Calculated properties

formula  space group  system  functional  remark  result  measured
cobalt (Co)  Fm-3m  -  PBEsol  -  bulk modulus B 243 GPa  bulk modulus = 182 GPa (300 K)
SnGeHf₂O₆  -  2D form, isotropic in-plane strain of +1%  SCAN  doubtful  IP 6.19 eV  -
titanium niobium tungsten nitride (Ti₃Nb₂WN₆)  Cmmm  -  PBEsol  -  volume 9.8 Å3/atom  -
MgSO  R3m  (0001)-plane biaxial strain: +1.6%  CHGNet 0.3.0 (machine-learned potential)  -  volume 14.5 Å3/atom  -
GaAl₄PAs₄  R3m  -  PBEsol  -  hole effective mass (harmonic mean over directions) 0.203 mₑ  -
CuZnAsCl  Cm  -  PBE+D3(BJ)  -  volume 20.2 Å3/atom  -
ZrPtS₂Se₂  -  2D form, isotropic in-plane strain of +0.75%  HSE06@PBE  doubtful  conduction band minimum below the vacuum level 4.63 eV  -
scandium gallium aluminum oxide (ScGa₂AlO₆)  R3  uniaxial [11-20] strain of +0.5%  PBE  -  volume 10.2 Å3/atom  -
In₃PAs₂  P6₃mc  -  revPBE  doubtful: so small a gap may close between the k-points  computed electronic band gap 0.08 eV  In3PAs2 (alloy, F-43m): band gap = 0.7 eV (0 K, transmission edge and photoluminescence)
Sr2ZrHfO6  I4/m  -  PBEsol  -  volume 13.6 Å3/atom  -
ytterbium zinc sulfide (YbZnS₂)  R-3m  constrained to the EuZnS₂ lattice  PBE  -  mean NN distance 2.716 Å; mean Yb-site bond distance (CN = 6) 2.845 Å  -
InGaSeTe  R3m  (0001)-plane biaxial strain: -1%  LDA  -  strain-induced change in total energy 1.433 meV atom⁻¹; ⟨σ_∥⟩ (tension positive) -0.813 GPa  -